Simulation summary

DSH run on MgNOY (Pca2_1), lattice fixed to that of MgLaNO finished: theoretical smallest direct gap = 3.770 eV
mBJ run on CaZn2O3 (Immm), at 10 GPa finished: theoretical smallest direct gap = 4.036 eV
HSE06 run on ordered GeS0.4Se0.2Te0.4 (I4mm) finished: theoretical smallest direct gap = 0.825 eV, median energy of the optical transitions = 1.892 eV
revPBE0 run on chalcopyrite AgGaSe2 (I-42d), at 2 GPa finished: theoretical smallest direct gap = 2.216 eV [observed: AgGaSe2 (I-42d) at ambient pressure: band gap = 1.7 eV (optical absorption edge)]
r2SCAN+D3(BJ) run on HfTi2SnS8 (P3m1), at 2 GPa finished: theoretical smallest direct gap = 0.586 eV
HSE06 run on AgO2Pt (P2/m) finished: theoretical smallest direct gap = 1.999 eV
HSE06+D3 run on Pt2S3Se3Sn (P3m1) finished: theoretical smallest direct gap = 1.635 eV
PBEsol run on Al3B3N3P2Sb (P31m), under biaxial strain of +1.5% in the (0001) plane, other dimensions fixed finished: theoretical smallest direct gap = 0.425 eV
GW (G0W0 from HSE06) run on Ag3PS4 (I-42m), -1% isotropic strain within the (001) plane finished: theoretical smallest direct gap = 2.756 eV [observed: unstrained Ag3PS4 (Pmn21): band gap = 2.43 eV (powder, diffuse reflectance)]
SCAN run on epsilon-InSe (P-6m2), +2.4% axial strain in the [11-20] direction finished: theoretical smallest direct gap = 0.558 eV [observed: unstrained InSe (P-6m2): band gap = 1.31 eV (4 K, near-band-edge photoluminescence peak)]
HSE06+D3 run on SiCl2F3I (Cmce), at 0.5 GPa (remark: doubtful: it relaxed to a cell whose proportions differ from the given one's by over 8%) finished: theoretical smallest direct gap = 3.928 eV, hole mass (harmonic mean over directions) = 1.392 m_e
GW (G0W0 from PBE) run on C18H10Cl2 (P-1), 2 GPa finished: theoretical smallest direct gap = 2.311 eV
PBEsol+SOC run on C10H8Br2F2Sb2Pt (P-1) finished: theoretical smallest direct gap = 0.287 eV
LDA run on C4H4O2 (P2_1) finished: theoretical smallest direct gap = 3.460 eV
SOGGA11 run on Cd6S2SeTe3 (P3m1), under biaxial strain of -2.4% in the (10-10) plane, other dimensions fixed finished: theoretical smallest direct gap = 1.120 eV
sX-LDA run on AlAsSiS (P3m1) finished: theoretical smallest direct gap = 2.220 eV